Calculated properties

formula & space group & system & theory & remark & result & experiment \\
\hline
beta-FeB & Pnma & uniaxial [010] strain of +2.25%, laterally clamped & DFT (PBE) & - & density of states within about 0.2 eV of the Fermi level 0.824 states/eV per atom; spin polarisation near the Fermi level -70.26 %; largest spin moment on one atom 1.244 μB; uniaxial stress, positive in tension 9.339 GPa & unstrained FeB (Pnma): ordered moment = 1.1 μB (for Fe, 4 K, magnetisation) \\
TiCoNiSi$_{6}$ & P3m1 & uniaxially strained by +1% along [11$\bar{2}$0] & DFT (PBE) & - & density of states within about 0.2 eV of the Fermi level 0.267 states/eV per atom; energy relative to the unstrained cell 0.536 meV/atom; uniaxial stress, positive in tension 1.408 GPa & - \\
BaSrIrO4 & I4mm & - & vdW-DF-C09 & - & density of states within about 0.2 eV of the Fermi level 0.528 states/eV per atom & - \\
PtAgPb & Imma & - & DFT (PBE) & - & density of states within about 0.2 eV of the Fermi level 0.635 states/eV per atom & - \\
ZrGeSi & Fdd2 & pressure: 1.5 GPa & DFT (PBEsol) & - & density of states within about 0.2 eV of the Fermi level 0.324 states/eV per atom & - \\
AlIn$_{2}$GaAs$_{2}$Bi$_{2}$ & Pmm2 & with the lattice vectors of AlIn$_{2}$GaAs$_{2}$Sb$_{2}$ & DFT (r2SCAN) & doubtful & density of states within about 0.2 eV of the Fermi level 0.009 states/eV per atom & - \\
TiRhPdSn & F$\bar{4}$3m & pressure: 15 GPa & rev-vdW-DF2 & - & density of states within about 0.2 eV of the Fermi level 0.833 states/eV per atom; mean Fermi velocity 2.594 10⁵ m/s & - \\
β-Pt$_{2}$Si & - & biaxial ε$_{∥}$ = +2.4%, (0001) plane & WC & - & density of states within about 0.2 eV of the Fermi level 0.193 states/eV per atom & - \\
HfNb$_{2}$N$_{3}$ & P$\bar{3}$m1 & pressure: 5 GPa & DFT (PBEsol) & - & density of states within about 0.2 eV of the Fermi level 0.397 states/eV per atom & - \\
LiAu & R-3m & - & SCAN & - & density of states within about 0.2 eV of the Fermi level 0.283 states/eV per atom; mean Fermi velocity 10.32 10⁵ m/s & - \\
InAlNAs & Pmm2 & - & DFT (PBEsol) & - & density of states within about 0.2 eV of the Fermi level 0.231 states/eV per atom; mean Fermi velocity 7.295 10⁵ m/s & - \\
γ-TiAl & P4/mmm & - & DFT (r2SCAN) & - & density of states within about 0.2 eV of the Fermi level 0.788 states/eV per atom; mean Fermi velocity 4.126 10⁵ m/s & - \\
FeCo$_{3}$ & Cmmm & - & BLYP & - & density of states within about 0.2 eV of the Fermi level 1.061 states/eV per atom; mean Fermi velocity 2.924 10⁵ m/s; spin polarisation near the Fermi level -71.06 %; largest spin moment on one atom 2.550 μB & - \\
RuNiAl$_{4}$ & R$\bar{3}$m & with the lattice vectors of RuNiSi$_{4}$ & DFT (PBE) & - & density of states within about 0.2 eV of the Fermi level 0.511 states/eV per atom & - \\
In$_{2}$GaAs$_{2}$Sb & P3m1 & - & r²SCAN+rVV10 & - & density of states within about 0.2 eV of the Fermi level 0.047 states/eV per atom & - \\
TaMoS$_{4}$ & P$\bar{6}$m2 & biaxial ε$_{∥}$ = +3%, (0001) plane & DFT-LDA & - & density of states within about 0.2 eV of the Fermi level 0.416 states/eV per atom & - \\
KLaBi & I4/mmm & - & DFT (PBE) & - & density of states within about 0.2 eV of the Fermi level 0.637 states/eV per atom & - \\
cubic V$_{3}$Si & - & biaxial ε$_{∥}$ = +0.5%, (111) plane & DFT (PBEsol) & - & density of states within about 0.2 eV of the Fermi level 1.510 states/eV per atom; energy relative to the unstrained cell 0.527 meV/atom; mean in-plane stress, positive in tension 1.376 GPa & - \\
CoFe & Cm & uniaxially strained by +0.8% along [100] & DFT (PBEsol) & - & density of states within about 0.2 eV of the Fermi level 0.799 states/eV per atom; spin polarisation near the Fermi level -61.06 %; largest spin moment on one atom 2.596 μB; energy relative to the unstrained cell 0.350 meV/atom; uniaxial stress, positive in tension 1.536 GPa & unstrained CoFe (CuZn type, Pm-3m): ordered moment = 3 μB (for Fe, ordered state) \\
fluorite-type PtSn$_{2}$ & Fm$\bar{3}$m & - & DFT (PBEsol) & - & density of states within about 0.2 eV of the Fermi level 0.335 states/eV per atom; mean Fermi velocity 9.278 10⁵ m/s & - \\
Mo$_{2}$CoAl & F$\bar{4}$3m & - & DFT-LDA & doubtful & density of states within about 0.2 eV of the Fermi level 0.621 states/eV per atom & - \\
WReTe$_{4}$ & P$\bar{6}$m2 & pressure: 3 GPa & r²SCAN+rVV10 & - & density of states within about 0.2 eV of the Fermi level 0.515 states/eV per atom & - \\
Tl$_{2}$OsBr$_{6}$ & Fm$\bar{3}$m & with the lattice vectors of K$_{2}$OsBr$_{6}$ & DFT-LDA & - & density of states within about 0.2 eV of the Fermi level 0.617 states/eV per atom; spin polarisation near the Fermi level -46.04 %; largest spin moment on one atom 1.248 μB & - \\
CuZn & R$\bar{3}$m & - & SCAN & - & density of states within about 0.2 eV of the Fermi level 0.262 states/eV per atom; mean Fermi velocity 12.02 10⁵ m/s & - \\